rhombohedral LiSbTi2S6 (R3) by SevenNet-l3i5 (machine-learned potential) => bulk modulus 50 GPa
monoclinic W2NbCN2 (C2), +1.5% shear strain between [100] and [010] by PBEsol => density of states within about 0.2 eV of the Fermi level 0.298 states/eV per atom, energy relative to the unstrained cell 1.658 meV/atom, shear stress 3.474 GPa
orthorhombic Zn3CuO4 (Imm2) by SevenNet-0 (machine-learned potential) (remark: doubtful: it relaxed to a cell whose proportions differ from the given one's by over 8%) => lowest optical phonon at the zone centre (negative if imaginary) 53.13 cm⁻¹
tetragonal ordered W0.5Mo0.5O3 (P4mm) by HSE06@PBE => theoretical band gap 1.81 eV
orthorhombic Ni2Cu3Co3 (Pmm2), on the lattice of Co3Pd3Ni2 by LAK => net moment 0.91 μB/atom
rhombohedral ZnMgNI (R3m) by PBE => volume 17.5 Å³/atom
MoSi2C3 (P63mc) by PBEsol => volume 11.1 Å³/atom
hexagonal ordered Ta0.5Nb0.5S2 (P-6m2), +2.4% biaxial strain in the (0001) plane by LDA => density of states within about 0.2 eV of the Fermi level 0.936 states/eV per atom
GaB5N6 (P-62m), -0.8% biaxial strain in the (11-20) plane by SCAN (remark: doubtful) => mean electron mass 0.70 m_e
trigonal CdZn4MgO6 (P3m1), -0.8% biaxial strain in the (0001) plane by HSE06@PBE => theoretical smallest direct gap 1.871 eV
Bi2SrTe4, atomically thin sheet by PBE (remark: doubtful: it includes the strain energy of another functional's geometry) => energy of formation -0.62 eV/atom
HfSi3O8 (P2), -0.75% biaxial strain in the (001) plane by LDA => mean electron mass 0.86 m_e
rutile germania by r2SCAN => volume 9.4 Å³/atom; vs experimental value: volume 9.20 Å³/atom (diffraction)
trigonal GaTlPAs (P3m1) by PET-OMat-S (machine-learned potential) => bulk modulus 51 GPa
trigonal Sn3TiHfS5Se5 (P3m1), -2.25% biaxial strain in the (0001) plane by MACE-MPA-0+D3(BJ) (machine-learned potential) => energy relative to the unstrained cell 11.28 meV/atom, mean in-plane stress, positive in tension -3.665 GPa
Ag6PAs (P4/mmm) by SCAN => density of states within about 0.2 eV of the Fermi level 0.305 states/eV per atom